Calculated properties

compound	space group	system	lab value	functional	remark	mean atomic volume [Å3/atom]
Al3 Au1 Ca3 Si2	P6̄2m, #189	-	-	SCAN	-	20
Ag1 Er2 Pd1	P4/mmm, #123	-	-	GGA-PBEsol	-	22
Ca1 Pb2 S3 Sr1 Te1	Pm, #6	-	-	r²SCAN	-	29
Al1 Cu1 S4 Sn1	I4̄, #82	-	-	r²SCAN	-	22
Cr2 Sb2 Sr1	P3̄m1, #164	-	-	HSE12s	-	29
L12 Cu₃Al	Pm3̄m, #221	-	-	HSE	-	12
As2 Lu6 P1 Sb3	C2/m, #12	-	-	r²SCAN	-	25
Al3 Ni1 Ru2	P3̄m1, #164	-	-	HSE	-	13
Ge2 Pb1 Si2	R3m, #160	-	-	HISS	-	24
cupric selenite	P2₁/m, #11	-	CuSeO3 (P-1): volume = 13.20 Å³/atom (diffraction)	GGA-PBEsol	-	11
In1 Mg2 Sc1	P4/mmm, #123	-	-	r²SCAN	-	22
As1 Ba2 Li2 P1	P6̄m2, #187	-	-	LDA	-	25
Ca1 Co2 Si2	I4/mmm, #139	-1.2% biaxial strain in the (001) plane	-	HSE	-	14
Pb2 Se2 Sn1 Te1	P3̄m1, #164	+4.5% biaxial strain in the (10-10) plane	-	SevenNet-0 (machine-learned potential)	-	32
Cu2 S2 Sc2 Se1 Te1	Cm, #8	-	-	r²SCAN	-	21
Ca1 Hf1 Sb2	R3m, #160	-	-	AM05	-	27
S1 Se2 Y2	Immm, #71	-	-	PET-OMAD-S (machine-learned potential)	-	27
RuCu	P4mm	-	-	vdW-DF	-	14
In1 Ni2 Ti1	Fm3̄m, #225	-	-	GGA-PBEsol	-	14
Ba4O3	P-43m	-	-	AM05	-	30
TaTiC	P31m	-	-	r²SCAN	-	13
Au3 Zn1	P6₃/mmc, #194	-	Au3 Zn1 (Cmce): volume = 16.26 Å³/atom (diffraction)	vdW-DF-cx	-	17
B1 Mg1 N2 Na1	I4̄m2, #119	-	-	OFR2	-	15
In2Ga3NAs4	R3m	+3% biaxial strain in the (0001) plane	-	SOGGA	-	23
In3GaPAs3	R3m	-	-	MACE-MPA-0 (machine-learned potential)	-	28
MoIrGe	F-43m	-	-	PET-MAD-S 1.6 (machine-learned potential)	-	17
Al4 Mo1 Nb1 Ti2	Pmmm, #47	-	-	SevenNet-0 (machine-learned potential)	doubtful: it relaxed to a cell whose proportions differ from the given one's by over 8%	16
Pb4CGe3	Amm2	-	-	r²SCAN+SOC	-	31
Ag1 Cu1 Ge1 Hg1 S4	I4̄, #82	-	-	r²SCAN	-	21
Bi1 In1 O4	P2/c, #13	-	-	GGA-PBEsol	-	13
AgAlSe2	P-4m2	-	AgAlSe2 (I-42d): volume = 23.83 Å³/atom (diffraction)	GGA-PBEsol	-	24
La2OSe2	Ibam	-	-	TM	-	24